DFT results

- Mg3PbSe4 (P-43m): mBJ CBM effective mass 0.65 m₀
- hexagonal beryllium (Be) (P6<sub>3</sub>/mmc), at 3 GPa: PBEsol bulk modulus 134 GPa; vs lab value: Be (hcp, P63/mmc) at ambient pressure: bulk modulus 115 GPa
- hexagonal TaMo<sub>2</sub>CN<sub>2</sub> (P-6m2): r2SCAN bulk resistivity at room temperature 16.4 micro-ohm cm
- tetragonal titanium hydride (TiH<sub>2</sub>) (I4/mmm), on the lattice of ZrH2: PBEsol e-ph resistivity at 300 K (I ∥ ab) 32.57 micro-ohm cm, c-axis resistivity due to electron-phonon scattering at 300 K 29.85 micro-ohm cm, electron-phonon interaction constant lambda 0.219, electron mean free path (EMFP) at 300 K 6.710 nm; vs lab value: unstrained TiH2 (Fm-3m): resistivity 71 μΩ cm (polycrystal, 298 K, AC impedance at 10 Hz)